{"formula": "Ca2In2O5", "sg": "Pmm2", "xc": "GGA-PBEsol", "remark": "doubtful", "direction-averaged hole mass mh (harmonic mean) [m_0]": 1.457}
{"formula": "BiSbTe2", "sg": "P3m1", "case": "under biaxial strain of -2.4% in the (0001) plane", "xc": "PBE+D3(BJ)", "strain perpendicular to the (0001) plane [%]": 2.776}
{"formula": "cubic aluminum fluoride", "case": "under biaxial strain of +1.5% in the (111) plane", "xc": "GW (G₀W₀@PBEsol)", "computed direct gap Eg,dir [eV]": 13.11, "measured": "unstrained AlF3 (R-3c): band gap = 11.0 eV (approximate value)"}
{"formula": "GaAlB2N4", "sg": "Cm", "case": "+3% strain along [001], no Poisson relaxation", "xc": "GGA-PBEsol", "average nearest-neighbor distance ⟨dNN⟩ [Å]": 1.678, "shortest B–X distance (X in the first shell) [Å]": 1.538, "largest B–ligand distance in the first coordination shell [Å]": 1.726}
{"formula": "Cu3AsP2Cl2", "sg": "Fmm2", "case": "at 3 GPa", "xc": "GGA-PBE", "largest As–ligand distance in the first coordination shell [Å]": 2.290, "ΔV/V [%]": -5.641}
{"formula": "Al2B3N5", "sg": "Cm", "xc": "GGA-PBE", "shortest N–X distance (X in the first shell) [Å]": 1.485, "largest N–ligand distance in the first coordination shell [Å]": 1.499}
{"formula": "LiCrO2", "sg": "C2/m", "xc": "DFT-LDA", "bulk modulus [GPa]": 147, "measured": "LiCrO2 (R-3m): bulk modulus = 161 GPa"}
{"formula": "LaTiO3", "sg": "P-3m1", "xc": "MACE-MPA-0+D3(BJ) (machine-learned potential)", "mean atomic volume [Å3/atom]": 13, "measured": "LaTiO3 (Pm-3m): volume = 12.05 Å³/atom (diffraction)"}